[hybrid DFT (HSE06)] Hf3GeO8 (I-42m): calculated smallest valence-to-conduction band separation at the same k-point = 6.59 eV
[hybrid DFT (HSE06)] PbGeTe2 (Pm): calculated smallest valence-to-conduction band separation at the same k-point = 1.20 eV
[r²SCAN+rVV10] Sc2GeTe4 (P2/m): calculated smallest valence-to-conduction band separation at the same k-point = 0.66 eV
[HSE06+D3] ordered ZnTe0.5S0.5 (R3m): calculated smallest valence-to-conduction band separation at the same k-point = 1.31 eV, calculated band gap in the presence of spin-orbit coupling = 1.01 eV, volumetric mass density = 5.18 g/cm^3, ΔE vs. competing phases = 79 meV per atom; vs expt.: ZnTe0.5S0.5 (alloy): band gap = 2.36 eV
[hybrid DFT (HSE06)] enargite (Cu3AsS4): calculated smallest valence-to-conduction band separation at the same k-point = 0.94 eV; vs expt.: smallest direct gap = 1.44 eV (optical and photocurrent spectra)
[hybrid DFT (HSE06)] TlLuO3 (P63cm): calculated smallest valence-to-conduction band separation at the same k-point = 2.40 eV, volumetric mass density = 9.89 g/cm^3, ΔE vs. competing phases = 28 meV per atom
[hybrid DFT (HSE06)] TlSe-type TlInSe2: calculated smallest valence-to-conduction band separation at the same k-point = 1.21 eV, calculated band gap in the presence of spin-orbit coupling = 1.00 eV; vs expt.: smallest direct gap = 1.36 eV (TlSe type, single crystal, forbidden direct transition fit, optical absorption), band gap = 1.22 eV (single crystal, 300 K, indirect)
[r²SCAN+U] Li2VOF4 (Cmcm): calculated smallest valence-to-conduction band separation at the same k-point = 0.98 eV
[HSE06+D3] SrPH (R3m): calculated smallest valence-to-conduction band separation at the same k-point = 2.46 eV, volumetric mass density = 3.36 g/cm^3, ΔE vs. competing phases = -52 meV per atom
[hybrid DFT (HSE06)] Ge3As2P (C2/m): calculated smallest valence-to-conduction band separation at the same k-point = 1.40 eV
[DFT (r2SCAN)] Na3Mg2SbS6 (C2/m): calculated smallest valence-to-conduction band separation at the same k-point = 1.50 eV
[hybrid DFT (HSE06)] MgBe2Se3 (Cmc2_1): calculated smallest valence-to-conduction band separation at the same k-point = 4.44 eV
[hybrid DFT (HSE06)] LiScO2 (I4_1/amd): calculated smallest valence-to-conduction band separation at the same k-point = 5.78 eV
[hybrid DFT (HSE06)] Lu2Te3 (Fddd): calculated smallest valence-to-conduction band separation at the same k-point = 1.23 eV
[HSE06+D3] KInBr4 (Pnna): calculated smallest valence-to-conduction band separation at the same k-point = 4.15 eV, volumetric mass density = 3.86 g/cm^3, ΔE vs. competing phases = -13 meV per atom
[HSE06+D3] cerussite (PbCO3) (Pnma): calculated smallest valence-to-conduction band separation at the same k-point = 4.78 eV, volumetric mass density = 6.62 g/cm^3, ΔE vs. competing phases = -91 meV per atom; vs expt.: band gap = 4.4 eV, density = 6.56 g/cm³ (orthorhombic, 293 K)
[r²SCAN+rVV10] HfZr2Se6 (P-3m1): calculated smallest valence-to-conduction band separation at the same k-point = 1.35 eV
[hybrid DFT (HSE06)] vacancy-ordered double perovskite Cs2WCl6: calculated smallest valence-to-conduction band separation at the same k-point = 1.49 eV
[hybrid DFT (HSE06)] SrGa(BO3)F2 (P-62c): calculated smallest valence-to-conduction band separation at the same k-point = 7.39 eV
[r²SCAN+U] Ca8Fe5Al3O20 (P1): calculated smallest valence-to-conduction band separation at the same k-point = 2.47 eV
[hybrid DFT (HSE06)] KTbZnO3 (Cmcm) (remark: 4f levels left out): calculated smallest valence-to-conduction band separation at the same k-point = 4.45 eV
[hybrid DFT (HSE06)] PuBr3-type DyCl3 (remark: 4f levels left out): calculated smallest valence-to-conduction band separation at the same k-point = 4.96 eV
[hybrid DFT (HSE06)] RaB6 (Pm-3m): calculated smallest valence-to-conduction band separation at the same k-point = 0.72 eV
[hybrid DFT (HSE06)] AgScSe2 (P-3m1): calculated smallest valence-to-conduction band separation at the same k-point = 2.21 eV
[hybrid DFT (HSE06)] SrAl2Se4 (Cccm): calculated smallest valence-to-conduction band separation at the same k-point = 4.15 eV
[hybrid DFT (HSE06)] BaCd2O3 (Immm): calculated smallest valence-to-conduction band separation at the same k-point = 2.26 eV, calculated band gap in the presence of spin-orbit coupling = 1.56 eV
[hybrid DFT (HSE06)] SrAuO2 (C2/m): calculated smallest valence-to-conduction band separation at the same k-point = 2.92 eV, calculated band gap in the presence of spin-orbit coupling = 2.79 eV
[DFT (r2SCAN)] thorium brannerite (ThTi2O6): calculated smallest valence-to-conduction band separation at the same k-point = 3.70 eV
[hybrid DFT (HSE06)] BaCdGeSe4 (Ama2): calculated smallest valence-to-conduction band separation at the same k-point = 2.50 eV
[hybrid DFT (HSE06)] PrNHCl (P6_3mc) (remark: 4f levels left out): calculated smallest valence-to-conduction band separation at the same k-point = 4.98 eV
[hybrid DFT (HSE06)] Be2PbSiAs4 (I-4): calculated smallest valence-to-conduction band separation at the same k-point = 1.03 eV
[r²SCANh] Ca3Ga2Ge3O12 (Ia-3d): calculated smallest valence-to-conduction band separation at the same k-point = 4.98 eV, volumetric mass density = 4.87 g/cm^3, ΔE vs. competing phases = -49 meV per atom